Task: estimate the HSE06 result for a nanosheet of Al2SeS.
Answer: calculated band gap E_g 2.87 eV

Task: estimate the PBEsol result for MgCdSnGeO6 (space group R3) (-1% [1-100] uniaxial strain).
Answer: calculated band gap E_g 1.62 eV

Q: What does mBJ give for scheelite-type BaMoO4 (space group I41/a)?
A: The calculated band gap E_g is 4.67 eV.
As measured, it has an optical gap of 4.43 eV (at an unstated temperature, by optical absorption, on a single crystal).

Q: What does PBEsol give for a nanosheet of Nb2WMoS6Se2 (-0.75% equibiaxial in-plane strain)?
A: The calculated band gap E_g is 0.00 eV.

Task: estimate the PBE0 result for InAlN2 (space group P3m1).
Answer: calculated band gap E_g 2.55 eV
In experiments on Al0.5In0.5N (alloy, wurtzite, P63mc), the optical gap is 2.56 eV (film, sputtered on sapphire, degenerate n-type 10^20-10^21 cm-3, Burstein-Moss shifted).

Task: estimate the HSE03 result for ThGeO4 (space group I41/a).
Answer: calculated band gap E_g 5.83 eV

Task: estimate the LDA result for ZrTiO4 (space group P21/m) (under 9 GPa pressure).
Answer: calculated band gap E_g 2.81 eV
As measured, ZrTiO4 (alloy, Pbcn) at ambient pressure has a band gap of 3.65 eV (diffuse reflectance at room temperature).

Task: estimate the LDA result for tetragonal TlInTe2 (space group I4/mcm).
Answer: calculated band gap E_g 0.47 eV
In experiments on it, the band gap is 0.86 eV (indirect).

Q: What does HSE06 give for CsAuBr3 (space group C2/m)?
A: The calculated band gap E_g is 1.09 eV.
Experimentally, CsAuBr3 (distorted perovskite, I4/mmm) has an optical gap of 1.6 eV (optical reflectivity).

Task: estimate the PBE result for Heusler MnPt2Al (keeping the MnAu2Al lattice).
Answer: calculated band gap E_g 0.00 eV

Q: What does mBJ give for B3PAs2 (space group Imm2) (+0.8% biaxial strain in the (100) plane)?
A: The calculated band gap E_g is 1.71 eV.

Q: What does PBEsol give for Ca2RuO4 (space group Cmce) (-0.75% uniaxial strain along [010])?
A: The calculated band gap E_g is 0.00 eV.

Q: What does LDA (VWN) give for ScAlP2 (space group R-3m)?
A: The calculated band gap E_g is 0.00 eV.

Task: estimate the PBEsol result for WAl (space group C2/m) (keeping the TiAl lattice).
Answer: calculated band gap E_g 0.00 eV

Task: estimate the HSE06 result for Li4GeCO6 (space group C2) (under 16 GPa pressure).
Answer: calculated band gap E_g 6.50 eV

Task: estimate the HSEsol result for SrTiO3 (space group Pm) (keeping the BaTiO3 lattice).
Answer: calculated band gap E_g 3.39 eV
As measured, unstrained SrTiO3 (perovskite, Pm-3m) has a band gap of 3.25 eV (indirect).